Computed values

Crystal; Symmetry; Case; Method; Remark; Result; measured
trigonal Pt₅S₃Se₆Te; P3m1, trigonal; neutral native S interstitial, cell size N_atoms = 45; DFT (LDA); -; DOS near EF (about ±0.4 eV) 0.258 states/eV per atom; -
orthorhombic CuInCrS₄; Imma, orthorhombic; neutral In vacancy, 28-atom simulation cell, with respect to the elemental phases; hybrid DFT (HSE06); doubtful: it includes the strain energy of another functional's geometry; E_form 4.27 eV; -
tetragonal CaPdIn₅; P4/mmm, tetragonal; neutral In vacancy (12-fold site), cell size N_atoms = 28; hybrid DFT (HSE06); -; DOS near EF (about ±0.4 eV) 0.326 states/eV per atom; -
coesite (silicon dioxide); -; -; DFT-PBEsol; -; formation energy per atom -2.83 eV atom⁻¹; formation enthalpy = -907.7 kJ/mol (298.15 K, lead borate solution calorimetry against quartz)
monoclinic Pb₃S₂I₂; C2/m, monoclinic; -; PET-OMat-S (machine-learned potential); -; atomic volume 36.6 Å³/atom; -
monoclinic Sn₅S₆Se₄; Cm, monoclinic; Al on the Sn site (next to 6 S), substituted fraction x = 1/10; r2SCAN+D3(BJ); -; ΔE_sub -0.48 eV; -
orthorhombic YAsSe; Pnma, orthorhombic; -; PET-OMAD-S+D3(BJ) (machine-learned potential); -; formation energy per atom -1.58 eV atom⁻¹; -
NiAs-type titanium(II) sulfide; -; Gd on the Ti site, substituted fraction x = 1/18; DFT (r2SCAN); -; "DOS near EF (about ±0.4 eV) 0.592 states/eV per atom; spin polarisation near the Fermi level 2.75 %; total spin moment per cell 6.375 μB; largest local magnetic moment (spin contribution) 6.826 μB"; -
HfNiGe; F-43m; (110) surface, 6.1 Å film; DFT (r2SCAN); -; "average nearest-neighbour interatomic distance 2.446 Å; vertical distance between the film's topmost and bottommost nuclei 4.127 Å; minimum interatomic distance 2.424 Å"; -
orthorhombic Sr₂Zn₅Ge₃; Cmm2, orthorhombic; Li on the Zn site (next to 1 Ge and 4 Zn), substituted fraction x = 1/15; r2SCAN+SOC; -; ΔE_sub 0.36 eV; -
TaNb2Mo7W; Cm; -; r2SCAN+rVV10; doubtful: it includes the strain energy of another functional's geometry; ΔE_mix vs. C2/m TaNb₂W₈ and C2/m TaNb₂Mo₈ -0.680 meV atom⁻¹; -
rhombohedral Nb₂CSb; R3̄m, rhombohedral; Sn on the Sb site, substituted fraction x = 1/13; PET-MAD-S 1.6 (machine-learned potential); -; ΔE_sub 0.03 eV; -
tetragonal AuGa₂; I4/mmm, tetragonal; at a (001) biaxial strain of -1%; SCAN+rVV10; -; DOS near EF (about ±0.4 eV) 0.269 states/eV per atom; -
monoclinic Hf₂PdSi₂(100); C2/m, monoclinic; 13.4-Å-thick slab; hybrid DFT (HSE06); doubtful: it includes the strain energy of another functional's geometry; surface energy γ 2.19 J/m^2; -
tetragonal CrNiN₂(110); I4̄2d, tetragonal; 4.5-Å-thick slab; DFT-PBEsol; -; "DOS near EF (about ±0.2 eV) 0.631 states/eV per atom; spin polarisation near the Fermi level 17.71 %; largest local magnetic moment (spin contribution) 0.622 μB"; -
monoclinic TaNb₃N₄O₄; C2, monoclinic; -; DFT (r2SCAN); -; "avg. distance from Ta to its 5 NNs 2.000 Å; avg. distance from Nb to its 5 NNs 1.997 Å"; -
PdGeSe3; C2/m; I substituting for Se (site 1 of 3), 1 in 18; DFT (r2SCAN); -; "calculated maximum bandgap in the neighbourhood of the Fermi energy 0.992 eV; calculated energy separation between the highest filled and lowest empty states 0.000 eV"; -
cubic YScAgIn; F4̄3m, cubic; neutral Sc vacancy, cell size N_atoms = 32; DFT-PBEsol; -; DOS near EF (about ±0.4 eV) 0.848 states/eV per atom; -
orthorhombic CdAlInO₄; Imma, orthorhombic; -; DFT-PBEsol; doubtful; orientationally averaged effective hole mass (harmonic average) 1.435 m_e; -
tetragonal TiCo₂Al; P4/mmm, tetragonal; Nb on the Ti site, substituted fraction x = 1/8; DFT-PBEsol; -; "DOS near EF (about ±0.4 eV) 0.756 states/eV per atom; spin polarisation near the Fermi level 12.26 %; total spin moment per cell 5.76 μB; largest local magnetic moment (spin contribution) 0.415 μB"; -
tetragonal La₃Si₂N₃O₄; I4̄m2, tetragonal; neutral interstitial Cu atom, 60-atom simulation cell, with respect to the elemental phases; SevenNet-l3i5 (machine-learned potential); -; E_form 4.53 eV; -
triclinic Na₂HSI; P1̄, triclinic; -; hybrid DFT (HSE06); -; "calculated maximum bandgap in the neighbourhood of the Fermi energy 4.486 eV; calculated energy separation between the highest filled and lowest empty states 4.486 eV"; -
trigonal CsKSnF₆; P3m1, trigonal; -; r2SCANh; -; calculated energy gap 7.40 eV; -
orthorhombic Ca₂RuIrSn₄; Amm2, orthorhombic; Ag on the Ir site, substituted fraction x = 1/4; SevenNet-0 (machine-learned potential); doubtful: it relaxed to a cell whose proportions differ from the given one's by over 8%; ΔE_sub 0.64 eV; -
hafnium disulphide (HfS₂); -; Nb on the Hf site in a sheet, substituted fraction x = 1/16; DFT (r2SCAN); -; vacuum work function 5.58 eV; -
cubic Ca₂RuH₆(111); Fm3̄m, cubic; 8.2-Å-thick slab; DFT (LDA); -; calculated energy gap 2.42 eV; -
hexagonal Ti₂AlN; P6₃/mmc, hexagonal; -; DFT-PBEsol; -; atomic volume 12.9 Å³/atom; -
monoclinic AgSnMnTe₃(010); P2₁/m, monoclinic; 8.1-Å-thick slab; DFT-PBEsol; -; "DOS near EF (about ±0.2 eV) 0.326 states/eV per atom; spin polarisation near the Fermi level 97.21 %; largest local magnetic moment (spin contribution) 3.756 μB"; -
orthorhombic TiNb₂Ru₆Al₃(001); Immm, orthorhombic; 19.4-Å-thick slab; hybrid DFT (HSE06); doubtful: it includes the strain energy of another functional's geometry; surface energy γ 2.83 J/m^2; -
orthorhombic AIS(100); -; 10.5-Å-thick slab; hybrid DFT (HSE06); -; calculated energy gap 1.86 eV; bulk AgInS2 (Pna21): band gap = 1.98 eV (300 K, polarized electroreflectance)
cubic Ir₇Ga; Fm3̄m, cubic; Hg on the Ga site, substituted fraction x = 1/4; DFT (r2SCAN); -; ΔE_sub 2.60 eV; -
orthorhombic Hf₃Ni₄Ge₂Si₂; Immm, orthorhombic; -; r2SCAN+rVV10; -; DOS near EF (about ±0.4 eV) 0.341 states/eV per atom; -